Task: estimate the r2SCAN+rVV10 result for Bi4O2(SO4)S3 [C2, #5].
Answer: volume per atom 17.2 Å³ per atom

Q: What does r²SCAN give for Ni4Pd5Au3 [P4/mmm, #123]?
A: The bulk elastic modulus is 182 GPa.

Task: estimate the diffusion Monte Carlo on cohesion (with LDA's fixed nodes, against r2SCAN+rVV10) result for HI2O5F [P1, #1].
Answer: DMC correction to the cohesive energy -0.27 eV/atom

Q: What does r2SCAN+rVV10 give for Cu2MnWTe5 [P-42_1m, #113]?
A: The magnetic moment is 0.00 μ_B/atom.

Q: What does r²SCAN give for a (101) slab of Fe5BeB2 [I4/mcm, #140]?
A: The E_surf is 2.90 J/m².

Q: What does r2SCAN+rVV10 give for Au2VSb [C2/m, #12]?
A: The magnetic moment is 0.00 μ_B/atom.

Task: estimate the PBEsol result for Cr5Si3 [P63/mcm].
Answer: volume per atom 11.7 Å³ per atom
In the lab, Cr5Si3 (I4/mcm) shows a volume of 12.18 Å³/atom (diffraction).

Q: What does r²SCAN give for BaY3Si2 [Imm2, #44]?
A: The ΔHf is -0.43 eV/atom.

Q: What does r²SCAN give for Mn3TiN3 [P2/m, #10]?
A: The calculated band gap Eg is 0.00 eV.

Q: What does r²SCAN give for YScO2(O2) [P-1, #2]?
A: The D_calc is 4.68 g/cm³ and the decomposition energy ΔEd (compound minus competing phases) is 64 meV per atom.

Q: What does r²SCAN give for a (210) slab of Co2ZrGe [Fm-3m, #225]?
A: The E_vac − EF is 3.75 eV.

Task: estimate the r²SCAN result for BiAlO3 [Pna2_1, #33].
Answer: calculated minimum direct band gap 3.82 eV